Calculations on η-Ti3N2 (at p = 10 GPa) with MACE-MPA-0 (machine-learned potential) (remark: without LO-TO splitting) yield a highest Γ-point phonon frequency of 573 cm^-1.
With SevenNet-0 (machine-learned potential), we obtain for ZnTa3B8 in #191 (remark: without LO-TO splitting) a highest Γ-point phonon frequency of 733 cm^-1.
With PBEsol, we obtain for Ti8PbGe3 in #44 (remark: without LO-TO splitting) a highest Γ-point phonon frequency of 313 cm^-1.
Calculations on RhPt5 in #12 (uniaxial [100] strain of +3.6%) with PBEsol (remark: without LO-TO splitting) yield a highest Γ-point phonon frequency of 208 cm^-1.
With GAM, we obtain for Na2TlNbO4 in #121 (-1% biaxial strain parallel to (001)) (remark: without LO-TO splitting) a highest Γ-point phonon frequency of 769 cm^-1.
Calculations on In4Ga3AlP8 in #115 with PBEsol (remark: without LO-TO splitting) yield a highest Γ-point phonon frequency of 430 cm^-1.
With r2SCAN, we obtain for LaFeF6 in #225 (+0.8% biaxial strain parallel to (110)) (remark: without LO-TO splitting) a highest Γ-point phonon frequency of 600 cm^-1.
With PBEsol, we obtain for famatinite Cu3SbS4 ((100) biaxial strain, ε∥ = +2.4%, ε⊥ = 0) (remark: without LO-TO splitting) a highest Γ-point phonon frequency of 283 cm^-1. Measurements on Cu3SbS4 (I-42m) find a highest zone-centre phonon of 340 cm⁻¹ (nanostructure, micro-Raman).
With HSE06, we obtain for SrMn2As2 in #164 (remark: not the ground state; doubtful: it relaxed to a cell whose proportions differ from the given one's by over 8%; without LO-TO splitting) a highest Γ-point phonon frequency of 199 cm^-1.
Calculations on NaCl-type strontium oxide (uniaxial [111] strain of -2.4%, laterally clamped) with r2SCAN (remark: without LO-TO splitting) yield a highest Γ-point phonon frequency of 229 cm^-1. When unstrained SrO (Fm-3m) is measured, the highest zone-centre phonon is 224 cm⁻¹.
Calculations on Cd2MgSe2Te in Immm with PBEsol (remark: without LO-TO splitting) yield a highest Γ-point phonon frequency of 218 cm^-1.
Calculations on MgCdHgZnSe4 in #6 with r2SCAN (remark: without LO-TO splitting) yield a highest Γ-point phonon frequency of 285 cm^-1.
With PET-OMAD-S (machine-learned potential), we obtain for BePbSn2Te4 in #10 (remark: without LO-TO splitting) a highest Γ-point phonon frequency of 177 cm^-1.
Calculations on Ba3OS2 in #164 with r2SCAN (remark: without LO-TO splitting) yield a highest Γ-point phonon frequency of 299 cm^-1.
Calculations on ordered Sr0.5Ca0.5O in #141 with MACE-MPA-0 (machine-learned potential) (remark: without LO-TO splitting) yield a highest Γ-point phonon frequency of 342 cm^-1.
Calculations on ordered In0.25Al0.75Se in #186 (at p = 1.5 GPa) with HSE06+D3(BJ) (remark: without LO-TO splitting) yield a highest Γ-point phonon frequency of 482 cm^-1.
With HSE06, we obtain for gamma-silicon nitride in #227 (+1% biaxial strain parallel to (111)) (remark: without LO-TO splitting) a highest Γ-point phonon frequency of 974 cm^-1. In the lab, unstrained Si3N4 (P63/m) shows a highest zone-centre phonon of 1047 cm⁻¹ (Raman).
Calculations on SrCoAl6 in P4/mmm with PET-OMat-S (machine-learned potential) (remark: without LO-TO splitting) yield a highest Γ-point phonon frequency of 366 cm^-1.
With LDA, we obtain for La3YO in #221 (at p = 1.5 GPa) (remark: without LO-TO splitting) a highest Γ-point phonon frequency of 327 cm^-1.
With PET-OMAD-S+D3(BJ) (machine-learned potential), we obtain for ordered W0.5Mo0.5Se2 in #8 (at p = 2 GPa) (remark: without LO-TO splitting) a highest Γ-point phonon frequency of 349 cm^-1.
Calculations on AuAlS2 in #122 with HSE06 (remark: without LO-TO splitting) yield a highest Γ-point phonon frequency of 446 cm^-1.
With HSE06, we obtain for FeNi2Te4 in #12 (+3% biaxial strain parallel to (001)) (remark: without LO-TO splitting) a highest Γ-point phonon frequency of 228 cm^-1.
With SevenNet-0 (machine-learned potential), we obtain for PtNiGeSi in #25 (at p = 5 GPa) (remark: without LO-TO splitting) a highest Γ-point phonon frequency of 417 cm^-1.
With PBEsol, we obtain for L12 TiRh3 (uniaxial [001] strain of +3%, laterally clamped) (remark: without LO-TO splitting) a highest Γ-point phonon frequency of 208 cm^-1.
With r2SCAN, we obtain for BaLaS2F in #129 (+1% biaxial strain parallel to (100)) (remark: without LO-TO splitting) a highest Γ-point phonon frequency of 366 cm^-1.
With PBEsol+D3(BJ), we obtain for MgHgS2 in R3m (remark: without LO-TO splitting) a highest Γ-point phonon frequency of 356 cm^-1.
With r2SCAN, we obtain for PbGa2S2Se2 in #66 (remark: without LO-TO splitting) a highest Γ-point phonon frequency of 379 cm^-1.
Calculations on Sc2Ge2Se7 in C2/m with MACE-MPA-0 (machine-learned potential) (remark: without LO-TO splitting) yield a highest Γ-point phonon frequency of 207 cm^-1.
Calculations on TiNb5W2Al4 in #107 (strained +2.4% in shear between [110] and [001]) with PBEsol (remark: without LO-TO splitting) yield a highest Γ-point phonon frequency of 335 cm^-1.
Calculations on TaMoAuPt in #47 with PBEsol (remark: without LO-TO splitting) yield a highest Γ-point phonon frequency of 201 cm^-1.
Calculations on Cs2ThBr5I in #107 (uniaxial [100] strain of +1.6%) with HSE06 (remark: without LO-TO splitting) yield a highest Γ-point phonon frequency of 186 cm^-1.
Calculations on In5GaAsPSb4 in #8 (uniaxial [100] strain of -0.5%) with PBEsol (remark: without LO-TO splitting) yield a highest Γ-point phonon frequency of 292 cm^-1.